Computed values

PET-OMat-S (machine-learned potential) gives Hf1 O6 Ti5 (P-6, No. 174) a C44 of 163.2 GPa, a polycrystalline Poisson's ratio ν (Hill average) of 0.228, a longitudinal sound velocity vl (polycrystalline) of 7.865 km s⁻¹, a transverse sound velocity vt of the polycrystalline aggregate of 4.667 km s⁻¹ and a Debye temperature (elastic) of 694.5 K.
Stillinger-Weber (force field) gives CdZnS2 (R3m) a C44 of 32.27 GPa, a polycrystalline Poisson's ratio ν (Hill average) of 0.291, a longitudinal sound velocity vl (polycrystalline) of 5.365 km s⁻¹, a transverse sound velocity vt of the polycrystalline aggregate of 2.913 km s⁻¹ and a Debye temperature (elastic) of 344.6 K.
MACE-MPA-0 (machine-learned potential) predicts that Mn2ReCSn (P4/mmm) has a C44 of 46.91 GPa, a polycrystalline Poisson's ratio ν (Hill average) of 0.294, a longitudinal sound velocity vl (polycrystalline) of 4.440 km s⁻¹, a transverse sound velocity vt of the polycrystalline aggregate of 2.400 km s⁻¹ and a Debye temperature (elastic) of 340.5 K.
PET-OMat-S (machine-learned potential) gives Co1 Ni1 Ru1 Si6 (P3m1, No. 156) a C44 of 47.65 GPa.
SevenNet-l3i5 (machine-learned potential) gives As1 In3 N2 (P3m1, No. 156) a C44 of 20.75 GPa, a polycrystalline Poisson's ratio ν (Hill average) of 0.370, a Vickers hardness (empirical model) of 3.807 GPa, a longitudinal sound velocity vl (polycrystalline) of 4.408 km s⁻¹, a transverse sound velocity vt of the polycrystalline aggregate of 2.002 km s⁻¹ and a Debye temperature (elastic) of 248.9 K.
PBE predicts that Au has a C44 of 30.47 GPa, a polycrystalline Poisson's ratio ν (Hill average) of 0.432, a longitudinal sound velocity vl (polycrystalline) of 3.094 km s⁻¹, a transverse sound velocity vt of the polycrystalline aggregate of 1.071 km s⁻¹ and a Debye temperature (elastic) of 138.8 K. When Au (Fm-3m) is measured, the C44 is 42.3 GPa, the Poisson's ratio is 0.42, the longitudinal speed of sound is 3104 m/s, the transverse speed of sound is 1.2 km/s (polycrystal, 295 K) and the Debye temperature is 165 K (fcc).
MACE-MPA-0 (machine-learned potential) predicts that Al4 Au4 Ba1 Zr1 (P4mm, No. 99) has a C44 of 28.80 GPa, a polycrystalline Poisson's ratio ν (Hill average) of 0.367, a longitudinal sound velocity vl (polycrystalline) of 3.502 km s⁻¹, a transverse sound velocity vt of the polycrystalline aggregate of 1.606 km s⁻¹ and a Debye temperature (elastic) of 196.1 K.
PBE predicts that HfCu (Pm-3m) has a C44 of 42.56 GPa, a polycrystalline Poisson's ratio ν (Hill average) of 0.409, a longitudinal sound velocity vl (polycrystalline) of 3.705 km s⁻¹, a transverse sound velocity vt of the polycrystalline aggregate of 1.455 km s⁻¹ and a Debye temperature (elastic) of 191.1 K.
r²SCAN predicts that InGa2AsSb2 (I-4m2) has a C44 of 38.53 GPa, a polycrystalline Poisson's ratio ν (Hill average) of 0.260, a Vickers hardness (empirical model) of 4.744 GPa, a longitudinal sound velocity vl (polycrystalline) of 4.182 km s⁻¹, a transverse sound velocity vt of the polycrystalline aggregate of 2.381 km s⁻¹ and a Debye temperature (elastic) of 257.7 K.
PET-MAD-S 1.6 (machine-learned potential) predicts that Ge1 Si7 (I-42m, No. 121) (in the SnSi7 lattice) has a C44 of 61.99 GPa, a polycrystalline Poisson's ratio ν (Hill average) of 0.191, a longitudinal sound velocity vl (polycrystalline) of 7.243 km s⁻¹, a transverse sound velocity vt of the polycrystalline aggregate of 4.478 km s⁻¹ and a Debye temperature (elastic) of 526.8 K.
Tersoff (force field) gives 4H-Ge (P63/mmc starting geometry) a C44 of 53.63 GPa, a polycrystalline Poisson's ratio ν (Hill average) of 0.195, a Vickers hardness (empirical model) of 8.769 GPa, a longitudinal sound velocity vl (polycrystalline) of 5.362 km s⁻¹, a transverse sound velocity vt of the polycrystalline aggregate of 3.301 km s⁻¹ and a Debye temperature (elastic) of 383.4 K. In the lab, Ge (Fd-3m) shows a Poisson's ratio of 0.27 (298 K), a microindentation hardness of 7.8 GPa and a longitudinal speed of sound of 5400 m/s, or 5.4 km/s. In the lab, Ge (cubic, Fd-3m) shows a transverse speed of sound of 3.2 km/s. In the lab, Ge (phase not stated) shows a Debye temperature of 374 K (listed as high-temperature value).
MACE-MPA-0+D3(BJ) (machine-learned potential) predicts that Cd1 Mg3 Te6 Zn2 (P3m1, No. 156) has a C44 of 11.35 GPa, a polycrystalline Poisson's ratio ν (Hill average) of 0.359, a longitudinal sound velocity vl (polycrystalline) of 3.681 km s⁻¹, a transverse sound velocity vt of the polycrystalline aggregate of 1.726 km s⁻¹ and a Debye temperature (elastic) of 182.2 K.
SevenNet-0 (machine-learned potential) gives Al2 La1 Lu1 O6 (P4/mmm, No. 123) a C44 of 108.6 GPa, a polycrystalline Poisson's ratio ν (Hill average) of 0.268, a longitudinal sound velocity vl (polycrystalline) of 6.837 km s⁻¹, a transverse sound velocity vt of the polycrystalline aggregate of 3.850 km s⁻¹ and a Debye temperature (elastic) of 582.4 K.
PBE gives Hf1 P1 (Fm-3m, No. 225) a C44 of 47.31 GPa, a polycrystalline Poisson's ratio ν (Hill average) of 0.270, a longitudinal sound velocity vl (polycrystalline) of 5.131 km s⁻¹, a transverse sound velocity vt of the polycrystalline aggregate of 2.879 km s⁻¹ and a Debye temperature (elastic) of 363.8 K.
SevenNet-0 (machine-learned potential) predicts that S (P3221) (remark: doubtful: it relaxed to a cell whose proportions differ from the given one's by over 8%) has a C44 of 0.38 GPa and a polycrystalline Poisson's ratio ν (Hill average) of 0.316. As measured, S (amorphous, glassy) has a Poisson's ratio of 0.379 (273 K).
PET-OMat-S (machine-learned potential) predicts that ScAlP2 (P3m1) has a C44 of 8.84 GPa, a polycrystalline Poisson's ratio ν (Hill average) of 0.396, a longitudinal sound velocity vl (polycrystalline) of 6.070 km s⁻¹, a transverse sound velocity vt of the polycrystalline aggregate of 2.519 km s⁻¹ and a Debye temperature (elastic) of 296.2 K.